DFT results

F6SrZn2 [C2/m] by DFT-PBEsol => me* 0.55 m0
BNbO4 [I-4] by DFT-PBEsol => lowest zone-center optical phonon frequency (negative if imaginary) 35.88 cm⁻¹, direction-averaged optical dielectric constant 2.833, orientationally averaged refractive index in the long-wavelength limit 1.683, birefringence (ne − no) 0.000
Al9HfTa2 [Fmmm] by DFT (r2SCAN) => volumetric mass density 6.746 g/cm3, mean NN distance 2.713 Å, cell length a 5.460 Å, b 8.621 Å, lattice constant c 16.38 Å, mean distance between the hafnium site and the 12 closest atoms 2.848 Å
Sn2Ge3S2Se3 [R3m], -2.25% uniaxial strain along [0001], other dimensions held by DFT (r2SCAN) => mean NN distance 2.664 Å, shortest Sn–neighbor distance in the first coordination shell 2.687 Å, distance from tin to the furthest atom in its first coordination sphere 3.314 Å
Cd3Se7Zn4 [R3m], -2% isotropic strain within the (0001) plane by hybrid DFT (HSE06) => ε⊥ (normal to the (0001) plane) 1.406 %
Ag2PtY3 [P4/mmm] by r2SCAN+SOC => D(E) averaged from about 0.4 eV below to about 0.4 eV above EF 0.645 states/eV per atom
CrIr3 [Pm-3m], +0.75% isotropic strain within the (110) plane by DFT-PBEsol => lowest zone-center optical phonon frequency (negative if imaginary) 119.9 cm⁻¹
Co2C [Pnnm], -0.75% biaxial strain in the (001) plane by DFT-PBEsol => D(E) averaged from about 0.2 eV below to about 0.2 eV above EF 0.907 states/eV per atom, strain energy per atom 1.404 meV per atom, average in-plane stress (tensile positive) -3.505 GPa
GaS [R-3m], uniaxial [0001] strain of -0.5% by DFT (LDA) => average volume per atom 20.7 Å3/atom [experiment: unstrained GaS (P63/mmc): volume 21.57 Å³/atom (diffraction)]
BaO3Pd [C2/m] by MACE-MPA-0 (machine-learned potential) => K0 64 GPa
Cu5Ga [Cmmm] by hybrid DFT (HSE06) => calculated bandgap energy 0.00 eV
Ba4PtP [P2/m] by DFT (r2SCAN) => cell length a 7.879 Å, b 4.626 Å, lattice constant c 8.027 Å, volumetric mass density 4.402 g/cm3, mean NN distance 3.133 Å, lattice angle β of the conventional cell 90.82 °
AgTi2 [I4/mmm] by DFT-PBEsol => phonon contribution to the basal-plane electrical resistivity at 300 K 28.60 μΩ·cm, phonon contribution to the c-axis resistivity at 300 K 19.13 μΩ·cm, electron-phonon mass enhancement parameter λ 0.338, electron mean free path at 300 K 6.426 nm
Ca4OS3 [Pmn21], sheared by +1.2% between the [100] and [010] axes by hybrid DFT (HSE06) => mean NN distance 2.436 Å, shortest O–neighbor distance in the first coordination shell 2.270 Å, distance from oxygen to the furthest atom in its first coordination sphere 2.337 Å
NiSn [P63/mmc] by LDA (VWN) => D(E) averaged from about 0.4 eV below to about 0.4 eV above EF 0.518 states/eV per atom
Cd2SeTe [R3m], uniaxial [0001] strain of -2% by hybrid DFT (HSE06) => calculated bandgap energy 1.10 eV
Ba2Bi2O5 [P4/mmm] by DFT (r2SCAN) => volumetric mass density 7.894 g/cm3, mean NN distance 2.378 Å, cell length a 4.555 Å, lattice constant c 7.831 Å, mean distance between the bismuth site and the 5 closest atoms 2.241 Å
Au2GeMgO4 [I-4] by DFT (r2SCAN) => average volume per atom 13.9 Å3/atom
Er2BiTe [R-3m], at 1.5 GPa by MACE-MPA-0 (machine-learned potential) => average volume per atom 29.1 Å3/atom
BeTe2Zn [P3m1] by DFT-PBEsol => orientationally averaged refractive index in the long-wavelength limit 2.840
AgNiSc2 [Fm-3m] by DFT (r2SCAN) => calculated bandgap energy 0.00 eV
CaGeS4Zn [I-4] by hybrid DFT (HSE06) => me* 0.48 m0
AgCaCuSi2 [I-4m2], under an applied pressure of 3 GPa by r2SCAN-L => average volume per atom 17.2 Å3/atom
TaTi2W2 [I4/mmm] by DFT-PBEsol => D(E) averaged from about 0.2 eV below to about 0.2 eV above EF 1.309 states/eV per atom, G_VRH 49.29 GPa, Hill-averaged Young's modulus 135.9 GPa, elastic stiffness c11 269.3 GPa, elastic stiffness c12 173.1 GPa, elastic stiffness c13 140.2 GPa